DFT results

InTe, sheet, on the lattice of InSe; LAK; electron affinity χ 3.52 eV
LaLiO₆Ti₂ [No. 121]; RPBE (remark: doubtful); conduction-band effective mass 0.74 mₑ
ordered In₀.₅Ga₀.₅P [No. 8]; PBE; relative energy vs. P3m1 ordering -8.354 meV per atom
BiSbSeTe₂ [No. 160], +2.4% biaxial strain in the (0001) plane; r2SCAN+D4 (remark: doubtful: the gap is so narrow that the bands may be crossed or inverted); calculated band-gap energy 0.14 eV
Ga₃Y [No. 221], on the lattice of YAl3; PBEsol; Poisson's ratio νH in the Hill approximation 0.254; longitudinal sound velocity vl (polycrystalline) 4.468 km s⁻¹; isotropic aggregate VS 2.566 km s⁻¹; θD from elastic constants 318.9 K
GeSiO4 [P21]; PBE; calculated minimum direct band gap 4.185 eV
AlAs₂B [No. 187]; r2SCAN0; calculated band-gap energy 0.00 eV
Ta₂O₅ (tantala) [No. 25], -0.5% uniaxial strain along [001]; r²SCAN; cell volume per atom 12.4 Å³/atom; vs experiment: unstrained Ta2O5 (Pmmm): volume = 12.73 Å³/atom (diffraction)